[HSE06] Ca₂RuCuO₆ in #146, fixed Ca₂RuAgO₆ cell (remark: doubtful): theoretical band gap E_g = 0.9 eV
[LAK] CaTiSeO6 in P-31c: theoretical band gap E_g = 2.8 eV
[HSE06] Pt₁₀NiPd in #10: theoretical band gap E_g = 0.0 eV
[HSE06] Ti₃VSiC₂ in #63: theoretical band gap E_g = 0.0 eV
[r²SCAN+D3(BJ)] C7H5Br2NO2 in P-1, +3% uniaxial strain along [001]: theoretical band gap E_g = 2.9 eV
[GW (G₀W₀@HSE06)] Cs₃NbO₈ in #121: theoretical band gap E_g = 6.1 eV
[OFR2] IrRhSi₂ in #11, -1% biaxial strain parallel to (010): theoretical band gap E_g = 0.0 eV
[PBEsol+DMFT] Co₆SiSb in #123, under uniaxial strain of -2.25% in the [001] direction: theoretical band gap E_g = 0.0 eV
[HSE06] Pt₂In in #225, pressurized to 15 GPa: theoretical band gap E_g = 0.0 eV
[PBEsol] WSnPt2S8 in C2/m: theoretical band gap E_g = 0.0 eV
[r2SCAN] KCN (potassium cyanide) in #160, pressurized to 20 GPa: theoretical band gap E_g = 4.3 eV
[LDA] güggenite (MgCu₂O₃), strained +4.5% in shear between [001] and [010]: theoretical band gap E_g = 0.0 eV; vs measured: unstrained MgCu2O3 (Pmmn): band gap = 1.0 eV
[OFR2] A15 Zr3Au in Pm-3n, -1.5% biaxial strain in the (111) plane: theoretical band gap E_g = 0.0 eV; vs measured: unstrained Zr3Au (Pm-3n): band gap = 0 eV (a metal, no gap)
[B1WC] AgGaTe₂ (silver gallium telluride) in #115: theoretical band gap E_g = 0.5 eV; vs measured: AgGaTe2 (chalcopyrite, I-42d): band gap = 1.32 eV (direct)
[r2SCAN] CuAg₇ in #225, -1% biaxial strain parallel to (100): theoretical band gap E_g = 0.0 eV
[HSE06] LaCuAl in #187, fixed LaPdAl cell: theoretical band gap E_g = 0.0 eV
[EV93] Ta₅Cr₂ in #166, fixed Ta₅Mo₂ cell: theoretical band gap E_g = 0.0 eV
[HSE06] InGaAsSb in P4/mmm: theoretical band gap E_g = 0.0 eV
[TPSSh] Sn₂PtS₃Se₃ in #156, under uniaxial strain of +0.5% in the [11̄00] direction: theoretical band gap E_g = 0.9 eV
[HSE06] Rb2Sn2AsBi in P3m1, on the lattice of Rb2Sn2SbBi: theoretical band gap E_g = 0.3 eV
[PBEsol] Zr4O2SbS in P-6m2, +2.25% shear strain between [0001] and [1-100]: theoretical band gap E_g = 0.0 eV
[HSE06] TlCu₂InCl₆ in #148, ε = -2.25% along [112̄0], all other strain components zero: theoretical band gap E_g = 2.9 eV
[LDA] SrLi2Se2 in I41/amd: theoretical band gap E_g = 2.3 eV
[PBEsol] HfGe3O8 in P-1, P-1 order with 41% unlike pairs: theoretical band gap E_g = 2.4 eV
[SCAN+rVV10] Hf6VSb2 in P-62m, +1.8% shear strain between [1-100] and [0001]: theoretical band gap E_g = 0.0 eV
[LDA] CuZr in R-3m: theoretical band gap E_g = 0.0 eV
[r2SCAN] CaPdAl₄ in #63: theoretical band gap E_g = 0.0 eV
[HSE06] Ac2Lu4O8IBr in I4/mmm: theoretical band gap E_g = 2.9 eV
[DD-r²SCANH] CTe2 in Pbcn: theoretical band gap E_g = 1.9 eV
[r2SCAN] ReMoSe4 in Cmmm: theoretical band gap E_g = 0.0 eV
[HSE06+D3(BJ)] ZrSn₂Se₃S₃ in #146: theoretical band gap E_g = 1.1 eV
[HSE06] InSnCu2 in P-3m1, P-3m1 order with 50% unlike pairs: theoretical band gap E_g = 0.0 eV